Calculated properties

[r2SCAN+rVV10] orthorhombic Sr2BaNa3Sb3 [Amm2, #38]: mean Bader basin volume (Na) = 10.7 Å³, mean Bader basin volume (Ba) = 31.4 Å³, mean Bader basin volume (Sr) = 23.2 Å³, mean Bader basin volume (Sb) = 61.2 Å³
[r²SCAN] Ni3PtAl4 [R3]: elastic constant (C11) = 286 GPa, elastic constant (C12) = 115 GPa, elastic constant (C13) = 128 GPa, elastic constant (C33) = 286 GPa, elastic constant (C44) = 95.8 GPa, elastic constant (C14) = 6.2 GPa
[HSE06] triclinic CrMgLa2O6 [P-1, #2]: calculated band gap = 2.45 eV
[r2SCAN+rVV10] triclinic C26H22N4O10Zn2 [P-1, #2]: elastic constant (C44) = 11.9 GPa, elastic constant (C55) = 14.5 GPa, elastic constant (C66) = 9.9 GPa, elastic constant (C14) = 1.4 GPa, elastic constant (C15) = 3.3 GPa, elastic constant (C16) = -2.1 GPa
[r2SCAN+rVV10 shifted to the HSE06 gap] monoclinic C6H4CuN6O4 [C2/m, #12]: refractive index at long wavelengths = 1.75, electronic permittivity = 3.07, refractive index at 589 nm = 1.80, birefringence at long wavelengths = 0.234, birefringence at 589 nm = 0.250, Abbe number = 21
[r²SCAN] orthorhombic SnAlP14 [Pnma, #62]: states at Fermi level with spin-orbit coupling = 0.26 per eV per atom
[r2SCAN+U] ZnCoTe3O8 [C2]: field gradient Vzz (Zn) = 2.10 ×10²¹ V/m², field gradient's asymmetry (Zn) = 0.83, quadrupole coupling size (Zn) = 6.19 MHz, highest NQR line (Zn) = 1.68 MHz, field gradient Vzz (Co) = -6.98 ×10²¹ V/m², field gradient's asymmetry (Co) = 0.62
[HSE06] monoclinic SrGeO3 [P21/c, #14]: calculated band gap = 5.22 eV [experiment: SrGeO3 (cubic perovskite, Pm-3m): band gap = 2.7 eV]
[r²SCAN] triclinic Tl2Te3O7 [P-1, #2]: bulk modulus = 24 GPa
[r²SCAN] orthorhombic Zn5PdSr6 [Cmmm, #65]: electrons per atom (filled shells, Pd 4d) = 9.7, band centre from the Fermi level (filled shells, Pd 4d) = -2.41 eV, electrons per atom (filled shells, Zn 3d) = 10, band centre from the Fermi level (filled shells, Zn 3d) = -7.22 eV
[r2SCAN+rVV10] KSc5Se8 [C2/m]: field gradient Vzz (K) = -1.34 ×10²¹ V/m², field gradient's asymmetry (K) = 0.90, quadrupole coupling size (K) = 1.96 MHz, highest NQR line (K) = 1.10 MHz
[r²SCAN] orthorhombic GaZn3Ti2 [Pmm2, #25]: mean interband ε2 from 800 to 2500 nm = 31
[r²SCAN] monoclinic Zn2Pd4Ca3 [C2/m, #12]: interband ε2 (0.5 eV) = 81, interband ε2 (0.75 eV) = 39, interband ε2 (1 eV) = 21, interband ε2 (1.25 eV) = 13, interband ε2 (1.5 eV) = 9.2, interband ε2 (2 eV) = 8.9
[r²SCAN] orthorhombic NpLi2O3 [Cmmm, #65]: energy above hull = 47 meV/atom, cohesive energy = 5.46 eV/atom, density = 6.61 g/cm³, formation energy with spin-orbit coupling = -2.812 eV/atom
[r2SCAN+U shifted to the HSE06 gap] Na2CaFeCl6 [P1]: refractive index at 589 nm (at 63° from c) = 1.71, refractive index at 589 nm (at 30° from b) = 1.71, refractive index at 589 nm (at 23° from a) = 1.72
[r²SCAN] Hf3PdSb7 [Pnma]: mean Bader charge (Hf) = 1.50 e, mean Bader charge (Pd) = -0.57 e, mean Bader charge (Sb) = -0.56 e